HSE06 run on Al2MgO4 (R3m) finished: volume = 9.4 Å³ per atom; vs experiment: Al2MgO4 (Fd-3m): volume = 9.87 Å³/atom (diffraction)
BLYP run on WMnPb2O6 (Fm-3m) finished: magnetic moment = 0.48 μB per atom
LDA run on AgHg3 (Pmm2) (remark: doubtful: it includes the strain energy of another functional's geometry) finished: formation energy = 0.08 eV per atom
LDA run on Zr2B3 (Cmcm), +2% [001] uniaxial strain finished: density of states within about 0.2 eV of the Fermi level = 0.404 states/eV per atom
r²SCAN+rVV10 run on γ-GaSe, at p = 1.5 GPa finished: volume = 23.5 Å³ per atom; vs experiment: GaSe (P63/mmc) at ambient pressure: volume = 24.13 Å³/atom (diffraction)
r2SCAN run on CrTi2Zr2N5 (Cm), collinear up-up-down state finished: magnetic moment = 0.08 μB per atom
TASK run on TiW2AlC2 (P63/mmc) finished: density of states within about 0.4 eV of the Fermi level = 0.400 states/eV per atom
r2SCAN run on RhLaCd2 (Cmcm), ε = +3% along [010], all other strain components zero finished: density of states within about 0.2 eV of the Fermi level = 0.527 states/eV per atom, energy relative to the unstrained cell = 8.013 meV/atom, uniaxial stress, positive in tension = 3.892 GPa
MACE-MPA-0 (machine-learned potential) run on PtBaTeS6 (P312) finished: lowest optical phonon at the zone centre (negative if imaginary) = 11.24 cm⁻¹
rigid-ion Morse (force field) run on Sr4Si3O10 (I4/mmm) finished: shear modulus (Hill average) = 66.92 GPa, Young's modulus (Hill average) = 177.7 GPa, elastic constant C11 = 205.7 GPa, elastic constant C12 = 145.6 GPa, elastic constant C13 = 155.0 GPa, elastic constant C33 = 232.8 GPa
r2SCAN run on CuNiO2 (Pmmm), +0.5% uniaxial strain along [010] finished: volume = 10.2 Å³ per atom
PET-OMat-S (machine-learned potential) run on Co3TaSi5 (I-4m2) finished: shear modulus (Hill average) = 58.45 GPa, Young's modulus (Hill average) = 157.8 GPa, elastic constant C11 = 275.6 GPa, elastic constant C12 = 115.0 GPa, elastic constant C13 = 134.1 GPa, elastic constant C33 = 256.3 GPa